Simulation summary

formula, symmetry, system, observed, method, remark, result
ordered Ta₀.₂₅Nb₀.₇₅N, No. 166, -, -, PBEsol, -, atomic volume 11 A^3/atom
scheelite-type calcium selenate, -, lattice fixed to that of CaMoO₄, -, PET-OMAD-S+D3(BJ) (machine-learned potential), without LO-TO splitting, highest optical phonon frequency at Γ 824 cm⁻¹
orthorhombic SrSnO3, Pnma, -, -, r²SCAN+D3(BJ), doubtful: it includes the strain energy of another functional's geometry, total energy with respect to the Pm3̄m structure -35.67 meV atom⁻¹
SnSi₅, No. 119, uniaxial [100] strain of -3.6%, -, PBEsol, -, atomic volume 22 A^3/atom
Sn₂SiGeO₈, No. 1, -1.6% (010) biaxial strain, -, PBEsol, -, elastic strain energy 1.188 meV atom⁻¹; average in-plane stress (tensile positive) -0.628 GPa
wolframite-type scandium orthotantalate, -, -, -, SevenNet-0+D3(BJ) (machine-learned potential), -, formation energy per atom -3.3 eV per atom
PtCoNi₂Ge₂Si₂, No. 6, -, -, PET-OMat-S (machine-learned potential), -, Hill shear modulus 64.23 GPa; aggregate Young's modulus Y (VRH) 169.4 GPa; Poisson's ratio from the Hill-averaged bulk and shear moduli 0.319; polycrystalline longitudinal elastic wave velocity vl 5.260 km/s; aggregate shear-wave velocity VS 2.712 km/s; θD from elastic constants 378.6 K
protactinium mononitride (PaN), No. 186, -, -, r2SCAN, -, DOS near EF (about ±0.2 eV) 1.178 states/eV per atom; Fermi velocity averaged over the Fermi surface 2.022 10⁵ m/s; Hill shear modulus 41.63 GPa; aggregate Young's modulus Y (VRH) 113.3 GPa; total energy with respect to the NaCl-type structure 510.1 meV atom⁻¹; Poisson's ratio from the Hill-averaged bulk and shear moduli 0.361
BaSrHfZrO₆, No. 131, -, -, HSEsol, doubtful: it includes the strain energy of another functional's geometry, total-energy difference E − E(ordered F4̄3m) 0.155 meV atom⁻¹
GeBiSbTe₄, No. 160, -1% (0001) biaxial strain, -, LDA, doubtful, DOS near EF (about ±0.2 eV) 0.232 states/eV per atom
TaMoN2, P-6m2, -, -, PET-OMat-S (machine-learned potential), -, bulk modulus B0 353 GPa
ordered In₀.₇₅Al₀.₂₅N, No. 156, -, -, PET-OMAD-S (machine-learned potential), -, Hill shear modulus 56.02 GPa; aggregate Young's modulus Y (VRH) 148.6 GPa; elastic constant C11 216.8 GPa; elastic constant C12 105.6 GPa; elastic constant C13 94.86 GPa; elastic constant C33 263.1 GPa
copper (Cu), No. 225, under 9 GPa, Cu (Fm-3m) at ambient pressure: volume = 11.60 Å³/atom (diffraction), PBE, -, atomic volume 11 A^3/atom
Na₃AgS₂, No. 72, +1% (001) biaxial strain, -, r2SCAN, doubtful, directional harmonic mean hole mass ⟨1/mh*⟩⁻¹ 1.277 m_e
MoReSe₄, No. 8, -, -, PBE+D3(BJ), -, formation energy per atom -0.4 eV per atom
B20 PtAl, -, -, -, PET-OMAD-S (machine-learned potential), without LO-TO splitting, highest optical phonon frequency at Γ 334 cm⁻¹